Q: What does r2SCAN give for gallium bismuthide (GaBi) (space group P63mc, No. 186) (lattice fixed to that of GaSb)?
A: The theoretical band-gap energy is 0.00 eV.

Task: estimate the PBE+D3(BJ) result for 1T-tin(IV) selenide (uniaxial strain ∥ [0001]: -2.25%).
Answer: theoretical band-gap energy 0.18 eV
Experiment gives unstrained SnSe2 (P-3m1) a band gap of 1.2 eV (300 K, optical absorption).

Task: estimate the HSE06@PBE result for ordered Sn0.5Ge0.25Si0.25O2 (space group Pm, No. 6) ((001) plane strained biaxially by -0.75%).
Answer: theoretical band-gap energy 3.43 eV

Task: estimate the LAK result for NbMnPb (space group P-62m, No. 189).
Answer: theoretical band-gap energy 0.00 eV

Q: What does PBE give for layered LiTiO2 (uniaxial strain ∥ [1-100]: -0.8%)?
A: The theoretical band-gap energy is 0.00 eV.

Task: estimate the r2SCAN+rVV10 result for CdSnSi2O7 (space group C2, No. 5).
Answer: theoretical band-gap energy 3.15 eV

Q: What does WC give for SrCuGaP2 (space group I-4m2)?
A: The theoretical band-gap energy is 0.00 eV.

Task: estimate the PBE result for YRu3Si2 (space group P6/mmm) (-3% biaxial strain in the (0001) plane).
Answer: theoretical band-gap energy 0.00 eV